With rigid-ion Morse (force field), we obtain for ordered Mg0.8Zn0.2O [Immm, #71] a mean atomic volume of 9 A^3/atom.
With DFT-PBEsol, we obtain for marcasite-type RuTe2 a mean atomic volume of 23 A^3/atom. Experiment gives it a volume of 22.66 Å³/atom (diffraction).
Calculations on YCu2Sn [Fm-3m, #225] with hybrid DFT (HSE06) yield a mean atomic volume of 18 A^3/atom.
Calculations on A15 Nb3Ge (+1.5% uniaxial deformation along [001]) with WC yield a mean atomic volume of 17 A^3/atom. Measurements on unstrained Nb3Ge (Pm-3n) find a volume of 17.25 Å³/atom (diffraction).
Calculations on Rb2CaThSe4 [P2/m] with PET-MAD-S 1.6+D3(BJ) (machine-learned potential) yield a mean atomic volume of 32 A^3/atom.
With PET-OMAD-S (machine-learned potential), we obtain for pyrite-type IrO2 a mean atomic volume of 10 A^3/atom. Measurements on IrO2 (P42/mnm) find a volume of 10.68 Å³/atom (diffraction).
With MACE-MPA-0 (machine-learned potential), we obtain for Pd2In3 [P-3m1, #164] (+2.4% uniaxial deformation along [0001]) a mean atomic volume of 21 A^3/atom.
With BEEF-vdW, we obtain for B1 YP a mean atomic volume of 23 A^3/atom. Experiment gives YP (Fm-3m) a volume of 22.69 Å³/atom (diffraction).